Q: What does optB86b-vdW give for Rb2AuCl [No. 63] (uniaxial strain ∥ [010]: +2.4%, transverse dimensions constant)?
A: The calculated smallest direct gap is 0.521 eV.

Task: estimate the HISS result for Cd3Zn2Se4Te [Cm].
Answer: calculated smallest direct gap 1.914 eV

Q: What does r2SCANh give for RbLaO2 [No. 194]?
A: The calculated smallest direct gap is 4.858 eV.

Q: What does WC give for Li2HgI4 [No. 121] (under an applied pressure of 0.5 GPa)?
A: The calculated smallest direct gap is 2.017 eV.

Task: estimate the DD-r2SCANH result for GaAlN2 [No. 8] (+2.25% uniaxial deformation along [100]).
Answer: calculated smallest direct gap 4.867 eV

Task: estimate the r2SCAN+rVV10 result for Ba4PBiO [No. 107].
Answer: calculated smallest direct gap 0.838 eV

Task: estimate the PBE0 result for LiZrPdGa [F-43m] (on the lattice of LiZrPdAl).
Answer: calculated smallest direct gap 2.233 eV

Q: What does WC give for Pb2Cd2S3Te [No. 8] (+1.6% uniaxial deformation along [010])?
A: The calculated smallest direct gap is 1.056 eV.

Task: estimate the PBE0 result for barium trisulfide [No. 113].
Answer: calculated smallest direct gap 3.175 eV
Experiment gives BaS3 (P-421m) an optical gap of 2.6 eV (give or take 0.1, at room temperature, from a Tauc plot of transmittance, on a polycrystalline film).

Task: estimate the PBE0-1/3 result for Zn6S3Se2Te [No. 160].
Answer: calculated smallest direct gap 2.484 eV

Q: What does r2SCAN+D3(BJ) give for HfZrS4 [No. 10] (-1% uniaxial deformation along [010])?
A: The calculated smallest direct gap is 1.281 eV.

Q: What does vdW-DF2 give for Ba2LaTaO6 [No. 12] ((001) plane strained biaxially by -3%)?
A: The calculated smallest direct gap is 3.605 eV.

Q: What does HSE06 give for Cu2GaAlSeS3 [No. 1]?
A: The calculated smallest direct gap is 2.380 eV and the hole mass (harmonic mean over directions) is 0.549 m_e.

Q: What does DD-RSH-CAM+SOC give for InGa4P3As2 [No. 160] (under an applied pressure of 1.5 GPa)?
A: The calculated smallest direct gap is 1.649 eV.

Task: estimate the HSEsol+SOC result for CdHg3O4 [Pm] (+1% biaxial strain in the (010) plane).
Answer: calculated smallest direct gap 2.003 eV

Q: What does DSH+SOC give for Ba4Y3LuO10 [Cm] (-3% biaxial strain in the (010) plane)?
A: The calculated smallest direct gap is 5.382 eV.

Task: estimate the WC result for Mg2HgP2 [No. 156].
Answer: calculated smallest direct gap 0.350 eV

Q: What does TASK give for Ba2ZnO3 [No. 36]?
A: The calculated smallest direct gap is 3.475 eV.

Task: estimate the HSE06 result for Sr2CdO3 [Immm].
Answer: calculated smallest direct gap 2.123 eV and hole mass (harmonic mean over directions) 1.461 m_e

Task: estimate the HSE06 result for TiMnRhGe [No. 216].
Answer: calculated smallest direct gap 1.517 eV, hole mass (harmonic mean over directions) 0.358 m_e, shear modulus (Hill average) 135.0 GPa, Young's modulus (Hill average) 338.0 GPa, elastic constant C11 394.2 GPa and elastic constant C12 143.1 GPa

Q: What does HSE06 give for Mg3Zn2O5 [No. 166]?
A: The calculated smallest direct gap is 4.731 eV.

Q: What does DD-r2SCANH give for vacancy-ordered double perovskite caesium hafnium iodide?
A: The calculated smallest direct gap is 4.137 eV.

Task: estimate the optB88-vdW result for Pb4CdS3Se2 [I4mm].
Answer: calculated smallest direct gap 0.715 eV

Q: What does DD-r2SCANH give for CdZn5Te6 [No. 115]?
A: The calculated smallest direct gap is 2.323 eV.